First-principles data

1. PdNiSn4 (P4/mmm, No. 123): PBEsol volume 21.1 Å³/atom
2. Hf3SnO8 (C2/m, No. 12): r2SCAN volume 12.5 Å³/atom
3. Nb6CN5 (Amm2, No. 38): HSEsol volume 11.2 Å³/atom
4. CdTlAsSe (R3m): PET-OMat-S+D3(BJ) (machine-learned potential) volume 29.9 Å³/atom
5. hexagonal gadolinium(III) oxide: PET-OMat-S (machine-learned potential) volume 14.5 Å³/atom; vs experimental value: Gd2O3 (Ia-3): volume 15.70 Å³/atom (diffraction)
6. Sc2Ag2AlIn (Pm, No. 6): HISS volume 20.0 Å³/atom
7. NbCoPb (F-43m, No. 216): HSE06 volume 17.8 Å³/atom
8. BaCaIrAgN (Imma, No. 74), -0.5% biaxial strain in the (001) plane: PET-OMat-S (machine-learned potential) volume 23.0 Å³/atom
9. In2S2Te (I41md, No. 109): PET-OMAD-S (machine-learned potential) volume 30.9 Å³/atom
10. KTlAu2Te2 (C2/m, No. 12): PET-MAD-S 1.6 (machine-learned potential) volume 30.9 Å³/atom
11. Ni5Al3 (Cmmm, No. 65): r2SCAN+rVV10 volume 11.3 Å³/atom
12. TiCu2Al (P4/mmm, No. 123): SG4 volume 13.6 Å³/atom; vs experimental value: TiCu2Al (Fm-3m): volume 13.66 Å³/atom (diffraction)
13. Ca2AgSn (Fm-3m, No. 225): TPSS volume 26.7 Å³/atom
14. Cu2Al (Fm-3m): MACE-MPA-0 (machine-learned potential) volume 15.4 Å³/atom
15. In2PSb (Pmn21, No. 31): r2SCAN volume 30.2 Å³/atom
16. PbCd5S6 (R3): HSE06 volume 26.9 Å³/atom
17. Sr2CaMgO4 (Cmmm): r2SCAN volume 14.8 Å³/atom
18. Heusler ScPd2In (Fm-3m, No. 225): HISS volume 17.4 Å³/atom
19. L12 TiCo3 (Pm-3m), +1.5% biaxial strain in the (001) plane: r2SCAN (remark: doubtful) volume 11.6 Å³/atom; vs experimental value: unstrained TiCo3 (Pm-3m): volume 11.80 Å³/atom (diffraction)
20. Sn2PtSSe5 (P3m1, No. 156): optB86b-vdW volume 23.7 Å³/atom
21. LaScGa2 (P4/mmm, No. 123), +1% uniaxial strain along [001]: HSE06 volume 22.7 Å³/atom
22. InGa3Al4P8 (R3m, No. 160): LDA volume 20.5 Å³/atom
23. MgHgTe2 (Amm2, No. 38): PBEsol volume 33.2 Å³/atom
24. Cu3Au-type TiIr3, at 10 GPa: HSE06 volume 13.7 Å³/atom; vs experimental value: TiIr3 (Pm-3m) at ambient pressure: volume 14.21 Å³/atom (diffraction)
25. beryllium monoxide (Pm-3n, No. 223): r2SCANh volume 8.3 Å³/atom; vs experimental value: BeO (P63mc): volume 6.90 Å³/atom (diffraction)
26. SrMg2Si2 (I4/mmm, No. 139): r2SCAN volume 22.6 Å³/atom
27. LiFe2IO6 (R3, No. 146): HISS volume 11.4 Å³/atom
28. Zr3S4Te2 (P-3m1, No. 164), +0.5% biaxial strain in the (0001) plane: r2SCAN+rVV10 volume 25.7 Å³/atom
29. W2MoGeC4 (P3m1, No. 156), -1% biaxial strain in the (11-20) plane: HSE06 volume 12.3 Å³/atom
30. TiPd (P4/nmm): HSE06 volume 15.7 Å³/atom; vs experimental value: TiPd (Pm-3m): volume 16.08 Å³/atom (diffraction)
31. NaLi2InP2 (P-3m1, No. 164): r2SCAN volume 18.0 Å³/atom
32. CsLiCu2Br4 (I222, No. 23), -1% uniaxial strain along [100]: vdW-DF3-opt1 volume 29.6 Å³/atom